Simulation summary

Formula  Symmetry  Functional  Remark  Mean atomic volume [Å3/atom]  expt.
SbSeTe  #2  GGA-PBEsol  doubtful: the k-mesh, or the interpolation on it, may be too coarse  29  -
CdCu4Ge2Se8Zn  #38  PET-OMat-S (machine-learned potential)  -  23  -
Co3Fe2Pd3  #156  GGA-PBEsol  -  12  -
Al2AsB3P4  #160  r²SCAN+D4  -  15  -
B5N4P  I-4  GGA-PBEsol  -  7  -
MgHgZn2TeSe3  Cm  r²SCAN  -  27  -
hexagonal lanthana  #164  PET-MAD-S 1.6 (machine-learned potential)  -  16  La2O3 (Ia-3): volume 18.62 Å³/atom (diffraction)
Ag2AlBS4  #5  r²SCAN  -  19  -
Rb2LaOsO6  Fm-3m  MACE-MPA-0 (machine-learned potential)  -  16  -
Pb6Sn2Te3SSe4  Cm  GGA-PBEsol  -  29  -
IrLaOSb  #129  r²SCAN  -  20  -
CaLaInGa  F-43m  MACE-MPA-0 (machine-learned potential)  -  28  -
AuBr4Cl2CuK2  #139  r²SCAN  -  29  -
NbVRh2In  I4mm  HISS  -  16  -
Hg3STe2  #44  optPBE-vdW  -  34  -
Pt2SnSr2  #15  GGA-PBEsol  -  24  -
CdPbSeSn2Te3  #47  PET-OMat-S (machine-learned potential)  -  31  -
PdPt2F9  P321  GGA-PBEsol  -  15  -
CuHfPd  #107  PET-MAD-S 1.6 (machine-learned potential)  -  16  -
InGeGaTe3  Fmm2  r²SCAN+SOC  -  28  -
V3Mo8  C2/m  GGA-PBEsol  -  15  -
Ca2P4SnZr  #10  GAM  -  22  -
Zr6N5O  C2/m  HISS  -  12  -
ordered Sn0.5Si0.5C3  #82  GFN1-xTB (tight binding)  -  8  -
CuIr2Sc3  #123  PET-OMAD-S (machine-learned potential)  -  16  -
silver tetrabromomercurate  #82  PET-OMat-S (machine-learned potential)  -  34  -
HgMgS2Se2Zn2  #8  r²SCAN  -  23  -
Ba3CaSeTe3  #38  r²SCAN  -  39  -
HfLi2S4Zn  #111  r²SCAN  -  21  -
AgSScSe2Sr  #63  BLYP  -  25  -
BiTe2Y3  #12  r²SCAN  -  30  -
AlCr6Ge  #200  GGA-PBEsol  -  12  -